First-principles data

[MACE-MPA-0+D3(BJ) (machine-learned potential)] Cd5BeTe6 in R3: energy of formation = -0.32 eV per atom
[LAK] Al4Mo in I4/m: density of states within about 0.2 eV of the Fermi level = 0.471 states/eV per atom
[AM05] Mn2B in I4/mcm: volume = 8.5 Å³ per atom [measured: volume = 9.29 Å³/atom (diffraction)]
[r2SCAN] LuLiTe2 in P-3m1: volume = 27.7 Å³ per atom
[HSE06] RbYIn2F6 in R3, at 3 GPa: calculated band gap = 4.16 eV
[r2SCAN] GaIn3Sc4Sr4 in I4mm: calculated band gap = 0.00 eV
[r2SCAN] Mo6NbTa in P4/mmm (remark: without LO-TO splitting): top optical phonon = 260 cm⁻¹
[PBEsol] AlGaIn2As3P in Cm, -1% isotropic strain within the (001) plane (remark: without LO-TO splitting): top optical phonon = 355 cm⁻¹
[PBEsol] Zn3MgSe4 in P-43m (remark: without LO-TO splitting): top optical phonon = 298 cm⁻¹
[LDA] TlKO in R-3m: bulk modulus = 28 GPa
[HSE06] Ga2In5P5As2 in R3m, -0.75% isotropic strain within the (0001) plane: calculated smallest direct gap = 0.933 eV, energy relative to the unstrained cell = 1.323 meV/atom, mean in-plane stress, positive in tension = -1.145 GPa
[r2SCAN+D3(BJ)] SnMgBr6 in R-3, +3% isotropic strain within the (0001) plane (remark: without LO-TO splitting): top optical phonon = 222 cm⁻¹
[rev-vdW-DF2] cubic diamond (C), uniaxially strained by +2.4% along [111]: volume = 5.8 Å³ per atom [measured: unstrained C (Fd-3m): volume = 5.67 Å³/atom (303 K, diffraction)]
[PBEsol+D3(BJ)-ATM] Al2Se5 in I4/m, -0.5% isotropic strain within the (001) plane (remark: doubtful: the k-points may have missed a band edge, or a crossing of bands): calculated band gap = 1.68 eV
[PBEsol] TiPt2In in P4/mmm: volume = 16.5 Å³ per atom
[r2SCAN+rVV10] NiCoRhTi in Pmmm: density of states within about 0.4 eV of the Fermi level = 0.591 states/eV per atom, spin polarisation near the Fermi level = -50.99 %, largest spin moment on one atom = 1.665 μB, energy of mixing from TiRhCo2 and TiRhNi2 in the P4/mmm structure = -54.98 meV/atom